First-principles data

orthorhombic niobium(V) oxide (space group Cmmm), -1.2% strain applied along the [100] axis by DFT (PBE) → calculated energy band gap 1.6 eV [observed: unstrained Nb2O5 (phase not stated): band gap = 3.4 eV (approximate)]
orthorhombic Al9Rh3Gd2 (space group Cmcm) by PBE+U → maximum spin magnetic moment on a single atom 6.930 Bohr magnetons
tetragonal AlRuLa2O6 (space group P4/mmm) by MACE-MPA-0 (machine-learned potential) → volume 12 Å³ per atom
tetragonal ordered Ga0.8Al0.2Sb (space group I-4m2) by DFT (PBE) → lowest optical-branch frequency at the BZ center (negative for an imaginary mode) 43.50 cm⁻¹
rhombohedral WTaCN (space group R3m) by DFT (PBEsol) → ΔE_f -0.4 eV/atom
rhombohedral potassium hexafluorobromate (space group R-3) by vdW-DF-C09 (remark: without LO-TO splitting) → highest-frequency Γ mode without LO–TO splitting 531 cm⁻¹ [observed: highest zone-centre phonon = 566 cm⁻¹ (powder, Raman spectroscopy at room temperature)]
monoclinic PbAu2S3 (space group Cc) by HSE06@PBE → calculated E_g^dir 0.849 eV
cubic lithium zinc arsenide (space group F-43m), lattice fixed to that of LiZnP by DFT (PBE) → mean nearest-neighbor separation 2.490 Å, average nearest-neighbor distance at the 8-coordinate As site 2.490 Å
RuCu9Al2 (space group P-3m1) by WC (remark: doubtful: it includes the strain energy of another functional's geometry) → ΔE_f 0.0 eV/atom
rhombohedral ScTiLa2O6 (space group R-3) by SevenNet-l3i5 (machine-learned potential) → ΔE_f -3.4 eV/atom
Sb2SeTe2, sheet by PET-MAD-S 1.6 (machine-learned potential) (remark: without LO-TO splitting) → highest-frequency Γ mode without LO–TO splitting 198 cm⁻¹
monoclinic ordered Hf0.5Zr0.5O2 (space group Pc), (100) plane strained biaxially by -2% by DFT-LDA → first-shell O bond distance (max.) 2.199 Å, ε_zz (z normal to the (100) plane) 1.468 %